Simulation summary

- Lu4Ge2O [I4/mmm]: r2SCAN meta-GGA (remark: the magnetic order is undecided) maximum magnetic moment on an individual atom 0.15 μ_B, saturation magnetization 0.11 T, abs(P(EF)) 8 %, min(E_non-FM) − EFM 27.8 meV per magnetic atom
- Ba2InReO6 [Fm-3m]: r2SCAN meta-GGA maximum magnetic moment on an individual atom 0.94 μ_B, saturation magnetization 0.17 T, abs(P(EF)) 100 %, min(E_non-FM) − EFM 5 meV per magnetic atom
- YCoC [P42/mmc]: DFT (PBEsol) (remark: the magnetic order is undecided) maximum magnetic moment on an individual atom 0.33 μ_B, saturation magnetization 0.09 T, abs(P(EF)) 36 %, min(E_non-FM) − EFM -2 meV per magnetic atom
- Hf2MnCu [P4/mmm]: r2SCAN meta-GGA maximum magnetic moment on an individual atom 3.31 μ_B, saturation magnetization 0.32 T, abs(P(EF)) 32 %, min(E_non-FM) − EFM 15 meV per magnetic atom
- LiFe2F6 [P2]: r2SCAN+U maximum magnetic moment on an individual atom 4.07 μ_B, saturation magnetization 0.58 T, min(E_non-FM) − EFM -25 meV per magnetic atom
- orthorhombic Cu2MnGeS4: r2SCAN meta-GGA maximum magnetic moment on an individual atom 4.15 μ_B, saturation magnetization 0.00 T, min(E_non-FM) − EFM -7 meV per magnetic atom; vs observed: ordered moment = 4.3 μB (for Mn, neutron diffraction)
- SrMn2O4 [P-1]: r2SCAN+U+rVV10 maximum magnetic moment on an individual atom 3.30 μ_B, saturation magnetization 0.00 T, min(E_non-FM) − EFM -54 meV per magnetic atom
- U3CS [Cm]: r2SCAN meta-GGA maximum magnetic moment on an individual atom 1.80 μ_B, saturation magnetization 0.00 T, abs(P(EF)) 0.0 %, min(E_non-FM) − EFM -4.5 meV per magnetic atom
- Lu10Mn12CuC18 [I-43m]: r2SCAN meta-GGA maximum magnetic moment on an individual atom 1.73 μ_B, saturation magnetization 0.00 T, abs(P(EF)) 0.0 %, min(E_non-FM) − EFM -140 meV per magnetic atom
- WFeP2 [P6_3/mmc]: r2SCAN meta-GGA maximum magnetic moment on an individual atom 1.79 μ_B, saturation magnetization 0.00 T, abs(P(EF)) 0.0 %, min(E_non-FM) − EFM -13 meV per magnetic atom
- Ba2Mo5O6N3 [P-4m2]: r2SCAN meta-GGA maximum magnetic moment on an individual atom 0.77 μ_B, saturation magnetization 0.00 T, abs(P(EF)) 0.0 %, min(E_non-FM) − EFM -23 meV per magnetic atom
- Pr2NiZrO6 [P2_1/c]: r2SCAN+U (remark: 4f moments left out) maximum magnetic moment on an individual atom 1.71 μ_B, saturation magnetization 0.00 T, min(E_non-FM) − EFM -4 meV per magnetic atom